Calculated properties

Experiment gives Al0.75Ga0.25N (alloy, wurtzite, P63mc) a band gap of 5.25 eV (film, 300 K, deep-UV photoluminescence). GaAl₃N₄ (P4̄3m, cubic) (-2% isotropic strain within the (001) plane) was studied in HSE06@PBE, where its calculated E_gap equals 4.6 eV.
In₂GaAlN₄ (Fmm2, orthorhombic) was studied in GGA-PBE, where its calculated E_gap equals 0.7 eV.
A free-standing 2D crystal of WAsBr (biaxially strained in plane by +0.5%) was studied in PW91, where its calculated E_gap equals 0.0 eV.
In the lab, ScN (Fm-3m) shows a band gap of 0.9 eV. B1 ScN was studied in GGA-PBEsol, where its calculated E_gap equals 0.0 eV.
Within GGA-PBEsol, rocksalt BaTe (Fm3̄m, cubic) is found to have a calculated E_gap of 1.5 eV.
CuAu-ordered AlGaAs₂ (+3% isotropic strain within the (110) plane) was studied in HSE06 hybrid DFT, where its calculated E_gap equals 1.3 eV.
Experiment gives unstrained Pd (Fm-3m) a band gap of 0 eV (a metal, no gap). Pd (Fm-3m) (+1% uniaxial strain along [111]) was studied in RPBE, where its calculated E_gap equals 0.0 eV.
NaAgNb2O6 (R3) was studied in HSE06@PBE, where its calculated E_gap equals 4.0 eV.
Au₄Ag₂Pd₃Sb₃ (P3m1, trigonal) was studied in vdW-DF, where its calculated E_gap equals 0.0 eV.
As measured, CdSe (P63mc) has a band gap of 1.8 eV (hexagonal). Within HSE06 hybrid DFT, hexagonal CdSe is found to have a calculated E_gap of 1.6 eV.
In the lab, GaSb (F-43m) shows a band gap of 0.67 eV. Within PBE0, zincblende GaSb (F4̄3m, cubic) is found to have a calculated E_gap of 0.9 eV.
MnPS₄ (C2/m, monoclinic) was studied in r2SCAN+rVV10, where its calculated E_gap equals 0.0 eV.
MoSeTe (P-6m2) was studied in GGA-PBE, where its calculated E_gap equals 0.5 eV.
Within GGA-PBEsol, Sb₂Se₈I (I422, tetragonal) is found to have a calculated E_gap of 0.0 eV.
A sheet of Mg2H2O3 (+0.75% biaxial strain in its plane) was studied in GGA-PBEsol, where its calculated E_gap equals 2.7 eV.
Sn₂S₃Se (P3m1, trigonal) (at 4 gigapascals) was studied in PBE0@PBE, where its calculated E_gap equals 1.8 eV.
InB₅N₆ (P6̄2m, hexagonal) was studied in DFT-LDA, where its calculated E_gap equals 3.1 eV.
In experiments on SrTiO3 (Pm-3m), the band gap is 3.1 eV (powder, diffuse reflectance). cubic SrTiO₃ was studied in mBJ, where its calculated E_gap equals 3.0 eV.
Within SCAN, TiRuIr₂O₈ (Cmm2, orthorhombic) (-0.8% strain applied along the [010] axis) is found to have a calculated E_gap of 0.0 eV.
Within r2SCAN meta-GGA, Li3Ag3Sn2 (R3m) is found to have a calculated E_gap of 0.0 eV.
Within GGA-PBEsol, Sr₂RuNbO₆ (I4/m, tetragonal) (-4.5% isotropic strain within the (001) plane) is found to have a calculated E_gap of 0.0 eV.
Within GW (G₀W₀@PBE), LiAsF₆ (R3̄, rhombohedral) (sheared by +3.38% between the [112̄0] and [11̄00] axes) is found to have a calculated E_gap of 10.0 eV.
Pb₇GeO₈ (Cm, monoclinic) (+2% isotropic strain within the (001) plane) was studied in HSE06@PBE, where its calculated E_gap equals 2.0 eV.
SiC₄ (R3m, rhombohedral) was studied in GGA-PBE, where its calculated E_gap equals 0.7 eV.